Calculated properties

PBEsol predicts that orthorhombic Zn<sub>4</sub>ScCa [Pmmm] has a compression modulus of 64 GPa.
r2SCAN+D3(BJ) predicts that tetragonal LiLaOSe [P4/nmm] has a mean atomic volume of 18.6 Å^3/atom.
Hartree-Fock predicts that α-O [C2/m] (at a pressure of 3 GPa) has a net magnetization of 1.00 μ_B/atom.
HSE12s predicts that monoclinic HfMg<sub>2</sub>S<sub>3</sub>O [Cm] has a theoretical minimum direct band gap of 3.478 eV, a directionally averaged hole effective mass (harmonic mean) of 0.629 m_e, a modulus of rigidity (Hill average) of 25.56 GPa, a Young's modulus E in the Hill approximation of 63.56 GPa, a Poisson's ratio (Hill) of 0.243 and a speed of sound (longitudinal, polycrystalline) of 4.442 km/s.
PET-MAD-S 1.6 (machine-learned potential) gives rhombohedral Ga<sub>3</sub>B<sub>2</sub>NAs<sub>4</sub> [R3m] a modulus of rigidity (Hill average) of 69.07 GPa, a Young's modulus E in the Hill approximation of 169.2 GPa, an elastic tensor component C<sub>11</sub> of 188.6 GPa, an elastic tensor component C<sub>12</sub> of 50.62 GPa, an elastic tensor component C<sub>13</sub> of 51.56 GPa and an elastic tensor component C<sub>33</sub> of 244.9 GPa.
PBEsol predicts that tetragonal NbNa<sub>2</sub>O<sub>3</sub>F [I4mm] has an enthalpy of formation of -2.55 eV atom⁻¹.
When MgZnO2 (alloy, P63mc) is measured, the band gap is 4.5 eV (film). HSE06 predicts that MgZnO2 [P4/nmm] (+3% uniaxial strain along [100], other dimensions held) has a theoretical minimum direct band gap of 4.394 eV.
RS-DDH gives BaSrAl4O8 [P-31m] a theoretical minimum direct band gap of 7.742 eV.